{"formula": "monoclinic Si3O5NH", "sg": "Cm", "xc": "r2SCAN+rVV10", "calculated energy gap [eV]": 5.41}
{"formula": "rhombohedral Au3SbS3", "sg": "R3c", "xc": "r2SCAN+rVV10", "calculated energy gap [eV]": 1.27}
{"formula": "cubic SmN", "sg": "Fm-3m", "xc": "DFT (r2SCAN)", "remark": "4f levels left out", "calculated energy gap [eV]": 0.21, "experimental value": "SmN (Fm-3m): optical gap = 1.3 eV (give or take 0.1, at an unstated temperature, by optical reflection and transmission, on a polycrystalline film)"}
{"formula": "LiAlSi2", "sg": "Imm2", "xc": "HSE06 with spin-orbit coupling", "calculated energy gap [eV]": 0.56}
{"formula": "monoclinic NaNiO2", "sg": "C2/c", "xc": "hybrid DFT (HSE06)", "calculated energy gap [eV]": 1.49}
{"formula": "orthorhombic Fe9Sn", "sg": "Cmmm", "xc": "DFT (r2SCAN)", "calculated energy gap [eV]": 0.00}
{"formula": "Ge2MoO7", "sg": "C2", "xc": "hybrid DFT (HSE06)", "calculated energy gap [eV]": 3.70}
{"formula": "orthorhombic PtGeTe", "sg": "Pca2_1", "xc": "G0W0 with spin-orbit coupling", "calculated energy gap [eV]": 0.40}
{"formula": "monoclinic BaNi2HfO6", "sg": "Cm", "xc": "r2SCAN+U", "calculated energy gap [eV]": 0.25}
{"formula": "CaMnO2", "sg": "I-42d", "xc": "hybrid DFT (HSE06)", "calculated energy gap [eV]": 2.82}
{"formula": "tetragonal V5Si3", "xc": "hybrid DFT (HSE06)", "calculated energy gap [eV]": 0.00, "experimental value": "band gap = 0 eV (metallic, no gap)"}
{"formula": "triclinic B2O2S", "sg": "P1", "xc": "r2SCAN+rVV10", "calculated energy gap [eV]": 4.48}
{"formula": "rhombohedral Li2Y2Ge2Mo9O24", "sg": "R3m", "xc": "hybrid DFT (HSE06)", "calculated energy gap [eV]": 1.81}
{"formula": "MgGa2GeO6", "sg": "Imma", "xc": "DFT (r2SCAN)", "calculated energy gap [eV]": 2.95}
{"formula": "cubic Au3TaSe4", "sg": "P-43m", "xc": "hybrid DFT (HSE06)", "calculated energy gap [eV]": 1.29}
{"formula": "cubic V2FeCo", "sg": "Fm-3m", "xc": "r2SCAN+rVV10", "calculated energy gap [eV]": 0.00}